Simulation summary

When double perovskite Cs2NaInCl6 is calculated with B3LYP, the calculated smallest direct gap is 4.885 eV. Measurements on Cs2NaInCl6 (Fm-3m) find an optical gap of 4.9 eV (powder, UV-vis absorption).

When YSc2Ga2N5 [#44] is calculated with r2SCAN+rVV10+SOC, the calculated smallest direct gap is 1.417 eV.

We ran rev-vdW-DF2 on Mo4SeTe7 [P3m1] (+1.5% biaxial strain in the (0001) plane, other dimensions held) and found that its calculated smallest direct gap is 0.538 eV.

When ordered GaAs0.75P0.25 [#8] ((001)-plane biaxial strain: -2%) is calculated with HSE06@PBE, the calculated smallest direct gap is 1.481 eV. As measured, GaAs0.75P0.25 (alloy, F-43m) has a band gap of 1.72 eV (film, photoluminescence).

We ran r2SCAN+D3(BJ) on ordered Hf0.5Zr0.5SnS4 [#6] (under biaxial strain of +2% in the (001) plane, other dimensions fixed) and found that its calculated smallest direct gap is 1.454 eV.

When ordered GaTe0.25Se0.5S0.25 [#8] is calculated with revPBE, the calculated smallest direct gap is 0.832 eV.

We ran hybrid DFT (HSE06) on ordered InGa0.5Al0.5O3 [#146] and found that its calculated smallest direct gap is 3.656 eV.

We ran hybrid DFT (HSE06) on ordered Zr0.5Ti0.5O2 [#119] ((001)-plane biaxial strain: +1.6%) and found that its calculated smallest direct gap is 3.809 eV. As measured, unstrained Zr0.5Ti0.5O2 (alloy, Pbcn) has a band gap of 3.65 eV (diffuse reflectance at room temperature).

When Si3N4 [I-43d] (on the lattice of Ge3N4) is calculated with HSE06@PBE, the calculated smallest direct gap is 3.864 eV. Experimentally, unstrained Si3N4 (Fd-3m) has a band gap of 4.85 eV (powder, soft X-ray emission and absorption).

We ran GW (G₀W₀@PBE) on tetragonal LaOCl ((001)-plane biaxial strain: +3%) and found that its calculated smallest direct gap is 7.008 eV.

When Sr2TiSnO6 [Amm2] (on the lattice of Ba2TiSnO6) is calculated with HSEsol, the calculated smallest direct gap is 4.500 eV.

When 3C-SiC [F-43m] (+4.5% biaxial strain in the (001) plane) is calculated with GW (G₀W₀@PBE), the calculated smallest direct gap is 5.378 eV. In the lab, unstrained SiC (3C, F-43m) shows a smallest direct gap of 6.0 eV (298 K).

When ordered Ge2.5Si0.5N4 [#82] ((001)-plane biaxial strain: -2.4%) is calculated with PBE0@PBE, the calculated smallest direct gap is 4.762 eV.

When cubic BaZrO3 (under biaxial strain of +3% in the (001) plane, other dimensions fixed) is calculated with hybrid DFT (HSE06), the calculated smallest direct gap is 4.658 eV. In experiments on unstrained BaZrO3 (cubic perovskite, Pm-3m), the smallest direct gap is 5.3 eV (Gamma-Gamma).

When LaAlP2 [#156] is calculated with hybrid DFT (HSE06), the calculated smallest direct gap is 1.581 eV.

We ran DFT (PBEsol) on ordered Al0.5Ga0.5P0.5As0.5 [#26] and found that its calculated smallest direct gap is 1.204 eV.

When ordered Hf0.5Zr0.5O2 [#14] is calculated with HSE06@PBE, the calculated smallest direct gap is 5.691 eV.

We ran hybrid DFT (HSE06) on ordered Sc0.25Ga0.25Al0.5N [#111] and found that its calculated smallest direct gap is 4.663 eV.

We ran DFT (PBEsol) on YGaN2 [#141] and found that its calculated smallest direct gap is 1.543 eV.

We ran HSE03 on wurtzite InP [P63mc] and found that its calculated smallest direct gap is 1.094 eV. Experiment gives InP (P63mc) a band gap of 1.42 eV (nanostructure, 300 K, photoluminescence).

When ordered Mg0.25Zn0.75O [#25] ((001)-plane biaxial strain: -0.75%) is calculated with SCAN, the calculated smallest direct gap is 1.640 eV. In experiments on Mg0.25Zn0.75O (alloy, wurtzite, P63mc), the band gap is 3.8 eV (film, 300 K, optical absorption).

When ordered PbZr0.5Ti0.5O3 [#123] (external pressure of 3 GPa) is calculated with DFT (PBEsol), the calculated smallest direct gap is 1.609 eV.

When a sheet of SnPbTe2 is calculated with HSEsol, the calculated smallest direct gap is 1.152 eV.

We ran DFT (PBEsol) on a free-standing 2D crystal of BiSbSe3 and found that its calculated smallest direct gap is 1.020 eV.

We ran HSE06+D3(BJ) on B1 CaSe and found that its calculated smallest direct gap is 4.081 eV. As measured, it has a smallest direct gap of 4.9 eV (at an unstated temperature).

When MgHgZnTe3 [#156] ((0001)-plane biaxial strain: -3%) is calculated with DFT (PBEsol), the calculated smallest direct gap is 0.278 eV.

When Cu2TlGaS4 [#82] is calculated with PBE0, the calculated smallest direct gap is 1.561 eV.

When SnPt2S6 [#164] ((0001)-plane biaxial strain: -1%) is calculated with DFT-LDA, the calculated smallest direct gap is 1.046 eV.

When In5AlAs6 [#156] is calculated with RPBE+D3, the calculated smallest direct gap is 0.215 eV.

We ran DFT (PBEsol) on a free-standing 2D crystal of HfS2 and found that its calculated smallest direct gap is 2.011 eV.

We ran DFT (PBEsol) on a sheet of VReS4 (on the lattice of MoReS4) and found that its calculated smallest direct gap is 1.326 eV.

When WMo3O12 [Pm] (-1.2% uniaxial strain along [100]) is calculated with HSE06@PBE, the calculated smallest direct gap is 3.553 eV.